DFT results

| formula | symmetry | method | remark | result | experimental value |
|---|---|---|---|---|---|
| TiNiCu4Se4 | C2 | r2SCAN+rVV10 | - | density 6.41 g/cm³; cohesive energy 4.12 eV/atom | - |
| lithium peroxide | C2/c | a learned potential, on a structure that the potential relaxed and DFT didn't | - | volume by a learned potential, on a structure that it relaxed and DFT didn't 8.72 Å³ per atom; formation energy by a learned potential, on a structure that it relaxed and DFT didn't -1.614 eV per atom; energy above rivals by a learned potential, on a structure that it relaxed and DFT didn't 30 meV per atom | Li2O2 (P63/mmc): formation enthalpy -151.2 kcal/mol (298 K); LiO (P63/mmc): volume 8.37 Å³/atom (diffraction) |
| hollandite TiO2 | I4/m | DFT-r2SCAN | - | density 3.45 g/cm³; energy above competing phases 65 meV/atom; cohesive energy 6.72 eV/atom | density 3.46 g/cm³ (hollandite TiO2(H)); TiO2 (phase not stated): cohesive energy 456 kcal/mol (total bonding energy per mole of formula units) |
| B4SeS3 | R3m | DFT-HSE06 | - | calculated least direct gap 3.84 eV | - |
| EuB2O2F4 | C2 | DFT-r2SCAN | the magnetic order is undecided | magnetic moment 0.8 μB/atom | - |
| TlHgF3 | R3c | DD-r2SCANH with spin-orbit coupling | - | excess of the least direct gap over the band gap by DD-r2SCANH 0.05 eV | - |
| SnTi5S4 | P-6m2 | DFT-PBE | - | volume 16 Å³/atom | - |
| LiFeAlH6 | R3 | DFT-r2SCAN | - | volume 6 Å³/atom | - |
| BaTlPO4 | Pnma | HSEsol | - | calculated least direct gap 4.19 eV; calculated band gap with spin-orbit coupling 3.80 eV; density 6.26 g/cm³; energy above competing phases 38 meV/atom | - |
| LuHfO3F | P21 | DFT-HSE06 | - | volume 12 Å³/atom | - |
| U3Rb2O9 | Pmmm | DFT-r2SCAN | - | magnetic moment 0.0 μB/atom | - |
| CsSeO3 | P2_1/m | DFT-HSE06 | - | calculated least direct gap 5.22 eV | - |